MACE-MPA-0 (machine-learned potential) predicts that romarchite (SnO) (remark: doubtful: it includes the strain energy of another functional's geometry) has an E_form of -1.40 eV atom⁻¹. Experiment gives SnO (P4/nmm) a formation enthalpy of -280.7 kJ/mol (298 K).
DFT (LDA) predicts that In2SeS (space group Pmn21) has an E_form of -0.60 eV atom⁻¹.
DFT-PBEsol predicts that GaAl6N7 (space group R3m, no. 160) has an E_form of -1.37 eV atom⁻¹.
MACE-MPA-0 (machine-learned potential) gives Tl2InGaSe4 (space group I-42m) an E_form of -0.56 eV atom⁻¹.
DFT-PBE gives an isolated sheet of HfTiSe2Te2 (space group P2/m, no. 10) (1 monolayer) (remark: doubtful: it includes the strain energy of another functional's geometry) an E_form of -1.00 eV atom⁻¹.
WC gives CeRh2P2 (space group P4/nmm, no. 129) (remark: doubtful: it includes the strain energy of another functional's geometry) an E_form of -1.15 eV atom⁻¹.
optB86b-vdW gives a sheet of Al3In2GaSe6 (remark: doubtful: it includes the strain energy of another functional's geometry) an E_form of -0.57 eV atom⁻¹.
DFT (LDA) predicts that chalcopyrite MgSiAs2 (space group I-42d, no. 122) has an E_form of -0.30 eV atom⁻¹.
PBE+D3(BJ) predicts that GeSi2N4 (space group Pm, no. 6) (remark: doubtful: it includes the strain energy of another functional's geometry) has an E_form of -0.81 eV atom⁻¹.
DFT-PBE predicts that Hf2ZrS6 (space group P-31m) (remark: doubtful: it includes the strain energy of another functional's geometry) has an E_form of -1.63 eV atom⁻¹.
DFT-PBE gives RbC8 (space group P6/mmm, no. 191) an E_form of -0.15 eV atom⁻¹. When RbC8 (Fddd) is measured, the formation enthalpy is -11.6 kcal/mol (298 K).
DFT-PBEsol gives AgTlTe (space group Pnma, no. 62) (remark: doubtful: it includes the strain energy of another functional's geometry) an E_form of -0.15 eV atom⁻¹. Experimentally, AgTlTe (Pnma) has a formation enthalpy of -63.59 kJ/mol (298 K, EMF).